First-principles data

[r²SCAN] AuPb3 (Pm-3m): enthalpy of formation = 0.05 eV atom⁻¹ [experiment: AuPb3 (I-42m): formation enthalpy -6.399 kJ/mol (298 K, drop solution calorimetry in liquid lead)]
[r²SCAN] Co7Ga (#225): max. atomic moment = 1.95 Bohr magnetons, magnetisation μ0M = 1.56 T, Fermi-level spin polarization magnitude = 69 %, lowest energy among non-FM spin configurations, referenced to FM = 123 meV per magnetic atom
[GGA-PBE] CoV3Zr2 (#194): shear modulus = 46 GPa, Young modulus = 127 GPa
[r²SCAN] Be2H7La (#7): crystal density = 3.01 g/cm^3, E_hull (compound itself excluded from the hull) = 14 meV per atom, cohesive energy = 3.11 eV atom⁻¹
[r²SCAN] Al5Fe7Y6 (#166): enthalpy of formation = -0.20 eV atom⁻¹
[GGA-PBE] MnPdTe (#216): average volume per atom = 21.1 Å3/atom
[HSE06+D3] Mg(ClO4)2·2H2O (#2): enthalpy of formation = -0.73 eV atom⁻¹ [experiment: Mg(ClO4)2(H2O)2 (C2/m): formation enthalpy -291.3 kcal/mol, or -0.7431 eV/atom (298 K)]
[r²SCAN] Co3Ga2Nb2 (#160): magnetization M = 0.00 Bohr magnetons per atom
[r²SCAN] MnNRh (#123): max. atomic moment = 3.12 Bohr magnetons, magnetisation μ0M = 0.00 T, Fermi-level spin polarization magnitude = 0.0 %, lowest energy among non-FM spin configurations, referenced to FM = -116.6 meV per magnetic atom
[r2SCAN+U] LiMnO4Pd2 (#66): crystal density = 6.09 g/cm^3
[r2SCAN+U] Cu4CrBr7 (F-43m): enthalpy of formation = -0.52 eV atom⁻¹
[r²SCAN] CaLuP2Pt2 (#194): enthalpy of formation = -1.35 eV atom⁻¹
[r²SCAN] GaH4Na (#121): crystal density = 2.10 g/cm^3, E_hull (compound itself excluded from the hull) = -30 meV per atom, cohesive energy = 2.37 eV atom⁻¹
[r²SCAN] AgBiNa2O4 (#11): average volume per atom = 14.2 Å3/atom
[r²SCAN] NiTi2 (#65): enthalpy of formation = -0.24 eV atom⁻¹ [experiment: NiTi2 (Fd-3m): formation enthalpy -20 kcal/mol, or -0.289 eV/atom (298 K)]
[r2SCAN+U] CeF4LaTe (#186): shear modulus = 41 GPa, Young modulus = 108 GPa
[r2SCAN+rVV10] CsK2BP2 (I4/mmm): crystal density = 2.35 g/cm^3, cohesive energy = 3.17 eV atom⁻¹
[r2SCAN+rVV10] Se4TaZr (#10): enthalpy of formation = -1.22 eV atom⁻¹
[r2SCAN+rVV10] Ba2Mn3Sb2O2 (I4/mmm): enthalpy of formation = -1.52 eV atom⁻¹
[r²SCAN] Fe2Ga5Zn (#58): crystal density = 6.96 g/cm^3, E_hull (compound itself excluded from the hull) = 34 meV per atom, cohesive energy = 3.18 eV atom⁻¹, density of states at the Fermi level = 0.01 per eV per atom
[GGA-PBE] AgMo6Te6 (C2/m): crystal density = 6.72 g/cm^3, E_hull (compound itself excluded from the hull) = -19 meV per atom, cohesive energy = 4.44 eV atom⁻¹, density of states at the Fermi level = 0.34 per eV per atom
[r²SCAN] CuKLa2S4 (#12): enthalpy of formation = -1.90 eV atom⁻¹
[PBEsol+DMFT at 600 K, paramagnetic] Li3Ni2O6Ru (#12), double counting: following, kelvin: 600: DMFT band gap in the paramagnetic phase = 1.3 eV, maximum persistent local magnetic moment along one axis in the paramagnetic state (DMFT) = 2.6 Bohr magnetons, maximum DMFT instantaneous local moment √⟨m_z²⟩ = 2.83 Bohr magnetons
[r²SCAN] fergusonite LuNbO4: magnetization M = 0.00 Bohr magnetons per atom